When dioptase (CuSiO<sub>3</sub>·H<sub>2</sub>O) is calculated with r²SCANh, the cell volume per atom is 9.9 Å^3/atom. As measured, it has a volume of 9.34 Å³/atom (diffraction). We ran revTPSS on monoclinic Tl<sub>2</sub>TeI<sub>6</sub> (P2<sub>1</sub>/c, monoclinic) and found that its cell volume per atom is 41.7 Å^3/atom. When it is measured, the volume is 40.12 Å³/atom (diffraction). When orthorhombic Ba2SiO4 (Pnma) is calculated with DFT (LDA), the cell volume per atom is 15.1 Å^3/atom. In the lab, it shows a volume of 15.84 Å³/atom (diffraction). We ran DFT-PBE on rock-salt LiCl (Fm-3m, cubic) and found that its cell volume per atom is 17.1 Å^3/atom. Measurements on LiCl (Fm-3m) find a volume of 17.00 Å³/atom (diffraction). When LuIr2 (Fd-3m) is calculated with DFT-PBEsol, the cell volume per atom is 17.1 Å^3/atom. Experimentally, it has a volume of 17.25 Å³/atom (diffraction). When rutile-type NiF<sub>2</sub> is calculated with r²SCAN-L, the cell volume per atom is 11.2 Å^3/atom. Measurements on NiF2 (P42/mnm) find a volume of 11.11 Å³/atom (diffraction). We ran BEEF-vdW on L12 Zr<sub>3</sub>Al and found that its cell volume per atom is 21.1 Å^3/atom. When Zr3Al (Pm-3m) is measured, the volume is 21.18 Å³/atom (diffraction). When CsSmGeSe4 (P212121) is calculated with vdW-DF2, the cell volume per atom is 34.8 Å^3/atom. As measured, it has a volume of 31.04 Å³/atom (298 K, diffraction). We ran DFT-PBEsol on CaCl2-type CaBr2 (Pnnm) and found that its cell volume per atom is 31.8 Å^3/atom. Experimentally, it has a volume of 32.74 Å³/atom (diffraction). When grossite (CaAl<sub>4</sub>O<sub>7</sub>) is calculated with BLYP, the cell volume per atom is 13.0 Å^3/atom. Experimentally, it has a volume of 12.43 Å³/atom (diffraction). We ran DFT (LDA) on chalcopyrite AgFeSe<sub>2</sub> and found that its cell volume per atom is 21.5 Å^3/atom. When orthorhombic Ba<sub>2</sub>YCu<sub>3</sub>O<sub>7</sub> is calculated with r²SCAN+U, the cell volume per atom is 13.3 Å^3/atom. In the lab, it shows a volume of 13.28 Å³/atom (diffraction).